DFT results

## BaGaSi (P-6m2)
r2SCAN meta-GGA results
ΔH$_f$: -0.56 eV/atom

## Zr-Al compound Zr$_2$Al (I4/mcm), +3% uniaxial strain along [100]
HSE06 hybrid DFT results
remark: without LO-TO splitting
highest-frequency Γ mode without LO–TO splitting: 378 cm^-1

## B$_4$P$_2$AsSb (Amm2), at 5 GPa
r2SCAN meta-GGA results
maximum distance from As to its first-shell neighbors: 2.086 angstrom
change in cell volume: -3.253 %

## SbAlB$_2$P$_4$ (Pm)
r2SCAN meta-GGA results
lowest Γ-point phonon frequency excluding acoustic modes (imaginary reported as negative): 54.12 cm^-1

## CaPtP (calcium platinum phosphide) (P6$_3$/mmc)
PET-OMat-S (machine-learned potential) results
C44: 29.36 GPa
Poisson's ratio (Voigt–Reuss–Hill average): 0.326
polycrystalline longitudinal sound velocity: 4.337 km s⁻¹
shear sound speed (polycrystalline): 2.206 km s⁻¹
θ$_D$ from the mean sound velocity: 269.9 K

## Cu$_2$AlGaO$_4$ (copper aluminum gallium oxide) (P$\bar{6}$m2), 2 + 2 superlattice
r2SCAN meta-GGA results
ΔH$_f$: -1.93 eV/atom

## CsCl-type LuPd (Pm-3m)
GGA-PBEsol results
electronic density of states near the Fermi level (within about 0.2 eV): 0.537 states/eV per atom
Fermi velocity averaged over the Fermi surface: 8.028 10⁵ m/s
VRH shear modulus G: 41.71 GPa
E$_{VRH}$: 111.4 GPa
C11: 162.1 GPa
C12: 87.86 GPa

## AlB$_3$N$_4$ (Cm), +1.6% uniaxial strain along [100], other dimensions held
r²SCAN+rVV10 results
mean NN distance: 1.513 angstrom
shortest center-to-vertex distance in the B coordination polyhedron: 1.466 angstrom
maximum distance from B to its first-shell neighbors: 1.475 angstrom

## rhombohedral CsScC2S6 (R-3, no. 148), at the lattice parameters of CsAlC2S6
r2SCAN meta-GGA results
mean NN distance: 1.960 angstrom
⟨d$_{NN}$⟩ (Sc site, 6-fold coordination): 2.577 angstrom

## LaRuNiP$_2$ (lanthanum ruthenium nickel phosphide) (I$\bar{4}$m2)
r2SCAN meta-GGA results
electronic density of states near the Fermi level (within about 0.2 eV): 0.781 states/eV per atom
direction-averaged Drude plasma frequency: 2.955 eV
ħω_p,ab: 3.147 eV
unscreened plasma frequency along c: 2.528 eV
product of resistivity and electron mean free path, averaged over directions: 16.54 10⁻¹⁶ Ω m²
ab-plane ρ × λ: 15.24 10⁻¹⁶ Ω m²

## ZnGdPtGe$_2$ (zinc gadolinium platinum germanide) (I$\bar{4}$m2), on the lattice of MgGdPtGe2
r2SCAN meta-GGA results
lowest Γ-point phonon frequency excluding acoustic modes (imaginary reported as negative): 23.97 cm^-1

## MgHgS$_2$ (magnesium mercury sulfide) (R3m)
PBEsol+D3(BJ) results
bulk modulus K: 63 GPa

## RbSr$_2$TaO$_5$ (rubidium strontium tantalum oxide) (Immm), on the lattice of RbBa2TaO5
evGW0@r²SCAN results
calculated minimum direct band gap: 4.931 eV

## Ba$_3$Mg$_2$As$_4$ (barium magnesium arsenide) (C2/m)
r2SCAN meta-GGA results
remark: without LO-TO splitting
highest-frequency Γ mode without LO–TO splitting: 275 cm^-1

## Cs$_3$RbTlBr$_5$ (cesium rubidium thallium bromide) (P1)
GGA-PBEsol results
shear sound speed (polycrystalline): 1.175 km s⁻¹
θ$_D$ from the mean sound velocity: 111.6 K

## Pb$_3$ZnS$_4$ (lead zinc sulfide) (P4/mmm)
HISS results
average volume per atom: 24.5 Å3/atom

## PtLaAsO$_6$ (P312)
DFT-LDA results
remark: doubtful
effective mass of electrons: 4.29 m₀

## VTe$_2$ (vanadium telluride) (P$\bar{6}$m2), +1% biaxial strain in the (0001) plane
HSE06 hybrid DFT results
largest atomic spin magnetic moment: 1.488 μ_B

## Sn4AsI5 (C2/m)
HSE06 hybrid DFT results
average volume per atom: 38.4 Å3/atom

## Ti-Mo-Sn compound Ti$_2$MoSn (P4/mmm)
HSE06 hybrid DFT results
electronic density of states near the Fermi level (within about 0.2 eV): 0.439 states/eV per atom
Fermi velocity averaged over the Fermi surface: 3.564 10⁵ m/s
VRH shear modulus G: 67.95 GPa
E$_{VRH}$: 178.0 GPa
C11: 237.2 GPa
C12: 124.5 GPa

## CdGeP$_2$ chalcopyrite
PET-MAD-S 1.6 (machine-learned potential) results
ΔH$_f$: -0.17 eV/atom
observed: formation enthalpy = -97.2 kJ/mol

## Zn$_4$S$_2$SeTe (Pm), -0.8% uniaxial strain along [100]
GGA-PBEsol results
average volume per atom: 21.9 Å3/atom

## CdHg2Zn3Te6 (P3m1)
r2SCAN meta-GGA results
average volume per atom: 31.9 Å3/atom

## SnSi$_3$Ge$_6$ (Cm), at 8 GPa
PET-OMat-S (machine-learned potential) results
average volume per atom: 21.5 Å3/atom

## Pt$_2$B (platinum boride) (Fm$\bar{3}$m)
PET-OMat-S (machine-learned potential) results
ΔE relative to Pnnm: 32.62 meV per atom

## Al$_2$Se$_2$Te (Immm)
HSE06 hybrid DFT results
bulk modulus K: 55 GPa

## LaRhAl$_4$Si$_2$ (lanthanum rhodium aluminum silicide) (P4/mmm)
GGA-PBEsol results
ΔH$_f$: -0.66 eV/atom

## Hf-Zr-Pb compound HfZrPb (P4/nmm)
r²SCAN+SOC results
remark: doubtful: it includes the strain energy of another functional's geometry
ΔH$_f$: -0.25 eV/atom

## Zr$_2$GaN (zirconium gallium nitride) (P6$_3$/mmc)
r²SCAN+D3(BJ)-ATM results
average volume per atom: 16.0 Å3/atom

## SnPbSSe (R3m), +1.6% uniaxial strain along [1-100]
r2SCAN meta-GGA results
lowest Γ-point phonon frequency excluding acoustic modes (imaginary reported as negative): 28.96 cm^-1

## TaSe2 (P-6m2), -1% biaxial strain in the (0001) plane
HISS+SOC results
calculated electronic band gap: 0.00 eV
observed: unstrained TaSe2 (P63/mmc): band gap = 0 eV (a metal, no gap)

## Zr-W compound Zr$_3$W (Pm$\bar{3}$n)
r2SCAN meta-GGA results
mass per unit volume: 9.194 g cm⁻³
mean NN distance: 2.825 angstrom
cell length a: 5.488 angstrom
⟨d$_{NN}$⟩ (Zr site, 14-fold coordination): 3.189 angstrom